NaSbTe2 in R-3m / DFT (PBE) / theoretical largest gap near E_F 0.741 eV / theoretical highest occupied to lowest unoccupied eigenvalue gap 0.741 eV; vs experiment: NaSbTe2 (alloy, Fm-3m): band gap = 0.47 eV
KBe2BO3F2 in R32, neutral vacant F site, 36-atom cell / HSE06@PBE / theoretical largest gap near E_F 5.716 eV / theoretical highest occupied to lowest unoccupied eigenvalue gap 1.387 eV / net μ_spin per cell 1 μB / largest local spin magnetic moment μ_spin 0.067 μB; vs experiment: undoped KBe2BO3F2 (R32): optical gap = 8.43 eV (UV absorption edge)
TlSbPF in R3m / DFT (PBE) / theoretical largest gap near E_F 0.529 eV / theoretical highest occupied to lowest unoccupied eigenvalue gap 0.529 eV
SnSiO4 in Cmmm, N incorporated on the O sublattice (4-fold site), under +3% of biaxial strain in the (010) plane ({110} on the underlying tetragonal axes), 3.12% N / DFT (PBE) / theoretical largest gap near E_F 1.091 eV / theoretical highest occupied to lowest unoccupied eigenvalue gap 1.091 eV
SrCaH4 in P4/mmm, O incorporated on the H sublattice, 6.25% O / DFT-LDA / theoretical largest gap near E_F 0.447 eV / theoretical highest occupied to lowest unoccupied eigenvalue gap 0.000 eV
InAlN2 in I-42d, Pb substituting for In, under +1.2% of biaxial strain in the (001) plane (on the ordered crystal's own axes), 1 in 8 / HSE06 hybrid DFT / theoretical largest gap near E_F 1.464 eV / theoretical highest occupied to lowest unoccupied eigenvalue gap 0.000 eV; vs experiment: Al0.5In0.5N (alloy, wurtzite, P63mc): optical gap = 2.56 eV (film, sputtered on sapphire, degenerate n-type 10^20-10^21 cm-3, Burstein-Moss shifted)
rhombohedral BaTiO3, Fe incorporated on the Ti sublattice, 1 in 7 / HSE06 hybrid DFT (remark: doubtful) / theoretical largest gap near E_F 2.714 eV / net μ_spin per cell 2 μB; vs experiment: BaTiO3 (perovskite): band gap = 3.2 eV (approximate, undoped)
PbPTe3, sheet / DFT-LDA / theoretical largest gap near E_F 1.036 eV / theoretical highest occupied to lowest unoccupied eigenvalue gap 1.036 eV